First-principles data

[DFT-r2SCAN] SrCaAg2Cu2Si4 in C222, orthorhombic: volume per atom = 18 A^3/atom
[MS1] MoSi2-type Ti2Pd, -2.25% [100] uniaxial strain: volume per atom = 16 A^3/atom [experiment: unstrained Ti2Pd (I4/mmm): volume = 16.00 Å³/atom (diffraction)]
[r2SCAN+rVV10] Mg3SSe2 in Immm, orthorhombic, +2% (001) biaxial strain: volume per atom = 20 A^3/atom
[EAM (force field)] CoCuAu8 in Cmmm, orthorhombic (remark: not the ground state): volume per atom = 16 A^3/atom
[DFT-PBEsol] BeSnSb2 in I-42d, tetragonal: volume per atom = 28 A^3/atom
[DFT-PBEsol] wolframite InTaO4 in P2/c, monoclinic, +0.5% (001) biaxial strain: volume per atom = 12 A^3/atom [experiment: unstrained InTaO4 (P2/c): volume = 11.98 Å³/atom (diffraction)]
[DFT (LDA)] ZrVWSi6 in Fmm2, orthorhombic: volume per atom = 14 A^3/atom
[DFT-PBEsol] InGa2P3 in I-4m2, tetragonal: volume per atom = 22 A^3/atom
[DFT-PBEsol] Mg2In3AlO8 in R-3m, rhombohedral: volume per atom = 12 A^3/atom
[r2SCAN+rVV10] SrBeSi2As4 in I-4, tetragonal: volume per atom = 22 A^3/atom
[r2SCAN+SOC] TiNb2C2 in Immm, orthorhombic: volume per atom = 13 A^3/atom
[DFT-HSE06] Rh in P6_3/mmc, hexagonal: volume per atom = 14 A^3/atom [experiment: Rh (Fm-3m): volume = 13.75 Å³/atom (diffraction)]
[PBEsol+D3(BJ)] GeSiC2 in P-4m2, tetragonal, +2.4% (001) biaxial strain: volume per atom = 11 A^3/atom
[DFT-PBEsol] Ta2TiSi3C6 in P3m1, trigonal: volume per atom = 12 A^3/atom
[DFT-HSE06] FeCo5 in P-62m, hexagonal (remark: doubtful: the cell isn't fully relaxed): volume per atom = 12 A^3/atom
[r2SCAN+rVV10] Mg3CdO4 in Cmmm, orthorhombic, at p = 5 GPa: volume per atom = 10 A^3/atom